Calculated properties

Crystal	Symmetry	System	Method	Remark	Result	experiment
Ni2CuIn	Pmmm	-	SCAN	-	mean atomic volume 12.8 Å3/atom	-
TiNiGe	Pnma, No. 62	-1% uniaxial strain along [010]	DFT (PBEsol)	without LO-TO splitting	highest-frequency Γ mode without LO–TO splitting 321 1/cm	-
Cs2AgAuTe2	P-6m2, No. 187	+1% uniaxial strain along [0001]	r2SCAN meta-GGA	-	mean atomic volume 37.6 Å3/atom	-
CaCdV2O7	C2, No. 5	-	r2SCAN meta-GGA	-	crystallographic density Dx 3.816 g/cc; mean nearest-neighbour (NN) spacing 1.815 Å; lattice parameter a 7.147 Å; unit cell dimension b 9.160 Å; lattice parameter c 4.986 Å; lattice angle β of the conventional cell 102.3 °	-
BaSr2CaTa2O9	P-3m1, No. 164	-	r2SCAN+D3(BJ)	-	mean atomic volume 14.1 Å3/atom	-
In2AlGaSe4	Cm	-	DFT-LDA	-	mean atomic volume 24.9 Å3/atom	-
Ti6Al2As	P-62m, No. 189	-	r2SCAN meta-GGA	-	ΔEf -0.53 eV/atom	-
Sn2HgO2Cl2	C2/m, No. 12	-	r2SCAN+rVV10	-	mean distance between the mercury site and the 2 closest atoms 2.097 Å	-
B3N2P	Imm2, No. 44	-1.5% biaxial strain in the (100) plane	HSE12s	-	computed minimum direct band gap 1.716 eV	-
Rb2Ca2SbBi	P4mm	+3% uniaxial strain along [100], other dimensions held	HISS+SOC	-	computed bandgap 1.47 eV	-
ordered Ba0.2Ca0.8O	C2/m, No. 12	-	r2SCAN meta-GGA	-	direction-averaged optical dielectric constant 3.650; orientationally averaged refractive index in the long-wavelength limit 1.911	-
OsTl2	I4/mmm, No. 139	-	r2SCAN meta-GGA	doubtful	lattice parameter c 13.02 Å	-
MgGa2S3Te	P1, No. 1	-	PBEsol+D3(BJ)	doubtful: it includes the strain energy of another functional's geometry	ΔEf -0.82 eV/atom	-
InSiS3	P-31m, No. 162	+0.5% biaxial strain in the (0001) plane	DD-r2SCANH	-	computed bandgap 2.66 eV	-
Ir7Ga	Fm-3m, No. 225	-	DFT (PBEsol)	-	bulk elastic modulus 350 GPa	-
MgYInSiO6	R3, No. 146	-	HSE06+BSE	-	n_BSE(589 nm) 2.012	-
CsBr3	P-1, No. 2	-	r2SCAN meta-GGA	-	mean atomic volume 48.1 Å3/atom	-
LaRhAs	P6_3/mmc, No. 194	-	SevenNet-l3i5 (machine-learned potential)	without LO-TO splitting	highest-frequency Γ mode without LO–TO splitting 190 1/cm	-
Mg2SiTeSe3	Cm, No. 8	-	SevenNet-0 (machine-learned potential)	-	bulk elastic modulus 26 GPa	-
Fe2Co	Fd-3m	-	PET-OMat-S (machine-learned potential)	without LO-TO splitting	highest-frequency Γ mode without LO–TO splitting 439 1/cm	-
Zn2GaBiO6	R3, No. 146	-	QSGW	-	computed bandgap 2.79 eV	-
rocksaline MgMoN2	-	-1% uniaxial strain along [0001]	r2SCAN meta-GGA	-	lattice parameter a 2.915 Å; lattice parameter c 10.41 Å; crystallographic density Dx 6.427 g/cc; mean nearest-neighbour (NN) spacing 2.122 Å; shortest Mg–neighbor distance in the first coordination shell 2.138 Å; maximum first-shell Mg–neighbour separation r_max 2.138 Å	unstrained MgMoN2 (P63/mmc): a = 2.924 Å (powder XRD)
ZnSc4P4S	R3m, No. 160	-	MACE-MPA-0 (machine-learned potential)	-	lowest optical phonon frequency at Γ (imaginary shown as negative) 19.54 1/cm	-
NiCo3GeSi3	R3, No. 146	-	PET-OMat-S (machine-learned potential)	-	bulk elastic modulus 190 GPa	-
Ga3AlN2P2	Cm, No. 8	-0.75% uniaxial strain along [010]	AM05	doubtful: the gap is so narrow that the bands may be crossed or inverted	computed minimum direct band gap 0.145 eV	-
Sb2O2Se	I4/mmm	-	BEEF-vdW	-	computed bandgap 0.23 eV	-
Na2MnSnS4	I-4, No. 82	+3% biaxial strain in the (001) plane	r2SCAN meta-GGA	-	frequency of the highest optical mode at Γ in the computed cell 351.7 1/cm; largest local magnetic moment (spin contribution) 4.340 μB; elastic strain energy 2.820 meV per atom; half-trace of the in-plane stress tensor (compression negative) 0.658 GPa	-
Zr6ScGa2N3	C2/m, No. 12	-	DFT (PBEsol)	-	ΔEf -1.11 eV/atom	-
Sc2TaNbGe2	P-4m2, No. 115	-	HSE06 hybrid DFT	-	lowest optical phonon frequency at Γ (imaginary shown as negative) 120.1 1/cm	-
Fe2Co3Ge	P-3m1	-	DFT (PBEsol)	-	ΔEf -0.13 eV/atom	-
ZrReS2Te2	P3m1, No. 156	-	rVV10	-	lowest optical phonon frequency at Γ (imaginary shown as negative) 21.97 1/cm	-
BaMn2P2	P-3m1, No. 164	-	DFT (PBEsol)	-	ΔEf -0.62 eV/atom	-